DFT results

With HSE06, we obtain for Ca2MgVO4 [Cmmm] (remark: not the ground state) a formation energy of -2.69 eV per atom.
With evGW@r2SCAN, we obtain for CaSnSe2 [R-3m] a calculated band gap of 1.60 eV.
Calculations on zinc-blende GaSb [F-43m] with r²SCAN yield a volume of 28.9 Å³ per atom.
With GGA-PBEsol, we obtain for SrO3 [Aea2] (remark: without LO-TO splitting) a highest zone-center phonon frequency of 916 cm⁻¹.
Calculations on WAu4 [R-3m] with r²SCAN yield a density of 18.90 g/cm³, a mean distance to the nearest neighbour of 2.848 Å, a lattice constant a of 2.872 Å, a lattice constant c of 35.85 Å and a mean distance from the Au site to its 12 nearest neighbours of 2.900 Å.
With r²SCAN, we obtain for BaSrRh2Co2As4 [C222] a volume of 19.8 Å³ per atom.
Calculations on AcAgOS [P4/nmm] (using the AcAgOSe cell parameters) with vdW-DF-cx yield a calculated smallest direct gap of 1.063 eV.
With PET-OMat-S (machine-learned potential), we obtain for Li2MgI4 [C2/m] a formation energy of -1.23 eV per atom.
Calculations on CaMg5Sb4 [P-3m1] with r²SCAN yield a density of 3.938 g/cm³, a mean distance to the nearest neighbour of 2.906 Å, a lattice constant a of 4.615 Å, a lattice constant c of 14.83 Å and a mean distance from the Sb site to its 7 nearest neighbours of 3.002 Å.
With PET-OMat-S (machine-learned potential), we obtain for K2NaBr3 [Immm] a formation energy of -1.79 eV per atom.
With LDA, we obtain for K4PtP2S8 [P-1] a calculated band gap of 1.98 eV.
With HSE12s+SOC, we obtain for CsK2Ag2H5 [C2/m] (on the lattice of CsK2Na2H5) a calculated band gap of 2.52 eV.
With HSEsol, we obtain for wurtzite ZnTe (at 1 GPa) a calculated band gap of 2.23 eV. Measurements on ZnTe (P63mc) find a band gap of 2.3 eV (nanostructure, micro-photoluminescence of single nanowires at room temperature).
With r2SCAN+SOC, we obtain for Zr3WN4 [Pmm2] a density of states within about 0.2 eV of the Fermi level of 0.380 states/eV per atom.
Calculations on HfSnO4 [I-4m2] with mBEEF yield a calculated band gap of 3.94 eV.
With LDA, we obtain for A15 Ti3Ir [Pm-3n] a density of states within about 0.4 eV of the Fermi level of 1.284 states/eV per atom.